| Crystal | Symmetry | expt. | Method | Result |
|---|---|---|---|---|
| Mg<sub>9</sub>Se<sub>8</sub>I<sub>2</sub> | R-3m, no. 166 | - | a fit to the RPA's screening (on r2SCAN's bands) | inverse range of the screening 1.22 Å⁻¹ |
| AuI (aurous iodide) | Cmme, no. 67 | AuI (P42/ncm): volume 32.48 Å³/atom (diffraction) | r2SCAN+rVV10 | volume 32.1 Å³ per atom |